Calculated properties

formula  symmetry  case  method  result  experiment
SiGe5Sb8  Pm  -  GGA-PBE  formation energy 0.3 eV atom⁻¹  -
In2GaAlO6  P-6m2  -  MACE-MPA-0 (machine-learned potential)  Voigt–Reuss–Hill shear modulus 77.39 GPa; VRH Young's modulus 201.2 GPa; elastic stiffness coefficient c11 255.0 GPa; elastic stiffness coefficient c12 135.4 GPa; elastic stiffness coefficient c13 114.8 GPa; elastic stiffness coefficient c33 269.1 GPa  -
BaSnO2S  P4/mmm  -  PBE+D3(BJ)  formation energy -1.7 eV atom⁻¹  -
B2 CoFe  Pm-3m  -  GGA-PBEsol  cell length a 2.810 angstrom; theoretical density 8.590 g/cm^3; average nearest-neighbor distance 2.434 angstrom  a = 2.856 Å, density = 8.23 g/cm³ (wairauite, calculated from X-ray cell)
WSSe  R3m  -  rev-vdW-DF2  theoretical density 8.478 g/cm^3; average nearest-neighbor distance 2.462 angstrom; cell length a 3.238 angstrom; lattice parameter c 19.08 angstrom; mean bond length between the W site and its 6 nearest neighbours 2.482 angstrom  -
TiTa2NbN4  P2/m  -  GGA-PBE  average DOS within approximately ±0.2 eV of the Fermi level 0.442 states/eV per atom  -
Ge3Si  Cm  -  PET-OMat-S (machine-learned potential)  formation energy 0.0 eV atom⁻¹  -
MoTeBr  F-43m  -  SevenNet-l3i5 (machine-learned potential)  lowest Γ-point phonon frequency excluding acoustic modes (imaginary reported as negative) 11.55 cm^-1  -
HgZnS2  P3m1  ε = +3% along [11-20], all other strain components zero  GGA-PBEsol  energy relative to the unstrained structure 5.182 meV per atom; tension-positive uniaxial stress 2.588 GPa  -
delafossite CuInO2  R-3m  -  RPBE  atomic volume 15 Å³ per atom  volume = 13.60 Å³/atom (diffraction)
TaNbP2  Pmc21  -  GGA-PBE  average DOS within approximately ±0.4 eV of the Fermi level 0.247 states/eV per atom; energy per atom referenced to the Pmm2 atomic arrangement -0.019 meV per atom  -
TaSi5C6  P3m1  -  r2SCAN+rVV10  average DOS within approximately ±0.4 eV of the Fermi level 0.180 states/eV per atom  -